With HSE06@PBE, we obtain for Hg substituting for Zn (next to 4 S) in Zn5S4Se (I-4) (1 in 15) a calculated widest gap near the Fermi level of 2.625 eV and a calculated gap between filled and empty levels of 2.625 eV. Calculations on rock-salt ZnO (Fm3̄m, No. 225) with HSE06@PBE (remark: doubtful: the step to a band edge, which was taken from another method's bands, may not hold here) yield a calculated widest gap near the Fermi level of 2.386 eV and a calculated gap between filled and empty levels of 2.386 eV. Experiment gives ZnO (P63mc) a band gap of 3.4 eV. With DFT (PBE), we obtain for a neutral In-on-Ga antisite (site 1 of 2) in AlInGa2S6 (R3) (30-atom cell) (remark: doubtful) a calculated widest gap near the Fermi level of 1.400 eV and a calculated gap between filled and empty levels of 1.400 eV. With DFT-LDA, we obtain for ScIn2GaO6 (R3) a calculated widest gap near the Fermi level of 2.050 eV and a calculated gap between filled and empty levels of 2.050 eV. With r2SCAN+rVV10, we obtain for a neutral oxygen vacancy (site 2 of 4) in ordered Hf₀.₅Zr₀.₅O₂ (Pc, No. 7) (24 atoms per supercell) a calculated widest gap near the Fermi level of 2.442 eV and a calculated gap between filled and empty levels of 1.539 eV. Calculations on gamma-Ge₃N₄ with DFT (PBE) yield a calculated widest gap near the Fermi level of 1.887 eV and a calculated gap between filled and empty levels of 1.887 eV. With DFT (PBE), we obtain for a neutral V vacancy in MgV2O6 (C2/m) (27-atom cell) a calculated widest gap near the Fermi level of 1.573 eV and a calculated gap between filled and empty levels of 0.022 eV. Calculations on substitutional arsenic on the germanium site in ordered Sn₀.₂₅Si₀.₂₅Ge₀.₅ (I4̄2d, No. 122) (1 of 16 replaced) with DFT (r2SCAN) yield a calculated widest gap near the Fermi level of 0.293 eV and a calculated gap between filled and empty levels of 0.000 eV. Calculations on substitutional phosphorus on the oxygen site in rutile GeO₂ (P4₂/mnm, No. 136) (doped with 6.25% phosphorus) with r2SCAN0 yield a calculated widest gap near the Fermi level of 2.919 eV, a calculated gap between filled and empty levels of 2.919 eV, a net spin moment of the cell of 1 μB and a largest spin moment on one atom of 0.452 μB. When undoped GeO2 (rutile, P42/mnm) is measured, the band gap is 4.6 eV (single crystal, spectroscopic ellipsometry). Calculations on substitutional cadmium on the aluminum site (site 2 of 4) in ordered AlSe₀.₇₅S₀.₂₅ (P3m1, No. 156) (1 of 16 replaced) with hybrid DFT (HSE06) yield a calculated widest gap near the Fermi level of 1.264 eV, a calculated gap between filled and empty levels of 0.000 eV, a net spin moment of the cell of 0.968 μB and a largest spin moment on one atom of 0.084 μB. Calculations on ordered In₀.₅Ga₀.₅P₀.₅As₀.₅ (I2₁2₁2₁, No. 24) with DFT-LDA yield a calculated widest gap near the Fermi level of 0.339 eV and a calculated gap between filled and empty levels of 0.339 eV. Calculations on a neutral nitrogen vacancy (site 4 of 4) in InAl₅N₆ (R3, No. 146) (24 atoms per supercell) with HSE03 (remark: doubtful: the moment doesn't fit the electron count, so bands are partly filled on this k-mesh) yield a calculated widest gap near the Fermi level of 2.762 eV, a calculated gap between filled and empty levels of 0.000 eV, a net spin moment of the cell of 0.750 μB and a largest spin moment on one atom of 0.049 μB.